Calculated properties

Within OFR2, ZrRhGa in P-62m is found to have a DOS near E_F (about ±0.2 eV) of 0.586 states/eV per atom.
Ni6In in R-3 was studied in PET-OMat-S (machine-learned potential), where its lowest zone-centre optic mode frequency (negative when imaginary) equals 39.78 cm^-1.
As measured, C6H4S4 (P-1) at ambient pressure has a volume of 14.46 Å³/atom (100 K, diffraction). Within rVV10, triclinic tetrathiafulvalene (C6H4S4) (at 4.5 gigapascals) (remark: doubtful: the cell isn't fully relaxed) is found to have an atomic volume of 12 A^3/atom.
Within PET-MAD-S 1.6 (machine-learned potential), Y6CoBiSb in P-6 (biaxially strained by +2% in the (10-10) plane) is found to have an atomic volume of 28 A^3/atom.
CaGa2Se2Te2 in Cccm was studied in PET-OMAD-S (machine-learned potential), where its E_form equals -0.8 eV atom⁻¹.
When CoTiO3 (R-3) is measured, the volume is 10.31 Å³/atom (diffraction). Within PBEsol, CoTiO3 in Pnma is found to have an atomic volume of 10 A^3/atom.
B2PN in I-42d was studied in r²SCAN, where its harmonic mean of the directional hole effective masses equals 0.817 m_0, its G_Hill equals 236.3 GPa, its modulus of elasticity (Hill average) equals 535.5 GPa, its C11 equals 511.6 GPa and its C12 equals 110.6 GPa.
Within r²SCAN, V5MnOs4 in P4/mmm is found to have a DOS near E_F (about ±0.2 eV) of 1.105 states/eV per atom.
In the lab, YTaO4 (phase not stated) at ambient pressure shows a density of 7.5 g/cm³ (Nb-activated phosphor). YTaO4 in P-4m2 (at 10 gigapascals) was studied in r²SCAN, where its cell parameter a equals 3.526 Å, its unit-cell parameter c equals 5.260 Å, its mass density equals 8.476 g/cm3, its average nearest-neighbor distance ⟨d_NN⟩ equals 2.094 Å, its d_min(O–first shell) equals 2.021 Å and its distance from O to its farthest first-shell neighbor equals 2.523 Å.
Experiment gives InN (P63mc) a volume of 15.39 Å³/atom (diffraction). B1 InN was studied in GFN1-xTB (tight binding), where its atomic volume equals 14 A^3/atom.
GaIn3AlN5 in Imm2 was studied in PBEsol, where its isotropic aggregate V_S equals 3.316 km s⁻¹ and its θ_D from the mean sound velocity equals 463.5 K.
Sn3Se2Te in P2/m (at the lattice parameters of Ge3Se2Te) was studied in HSE06, where its calculated band gap equals 0.0 eV.